{"formula": "SnPbSr2O6", "sg": "Fm-3m", "xc": "MACE-MPA-0 (machine-learned potential)", "shear modulus (Hill average) [GPa]": 39.15, "Young's modulus (Hill average) [GPa]": 106.7, "elastic constant C11 [GPa]": 250.9, "elastic constant C12 [GPa]": 68.37, "elastic constant C44 [GPa]": 20.38, "Poisson's ratio (Hill average)": 0.362}
{"formula": "VN", "sg": "Fm-3m", "xc": "CHGNet 0.3.0 (machine-learned potential)", "shear modulus (Hill average) [GPa]": 12.24, "Young's modulus (Hill average) [GPa]": 36.06, "elastic constant C11 [GPa]": 284.4, "elastic constant C12 [GPa]": 187.4, "elastic constant C44 [GPa]": 2.30, "Poisson's ratio (Hill average)": 0.473, "lab value": "shear modulus = 159 GPa (isotropic average), Young's modulus = 357 GPa (NaCl type); VN (Fm-3m): C12 = 135 GPa (film, line-focus acoustic microscopy), Poisson's ratio = 0.256 (film, VRH average of measured elastic constants); VN (cubic, Fm-3m): C11 = 530 GPa (epitaxial single-crystal film on MgO(001), 1.2 um thick, SAW velocity directional variation), C44 = 138 GPa (epitaxial single-crystal film on MgO(001), 1.2 um thick, SAW velocity directional variation)"}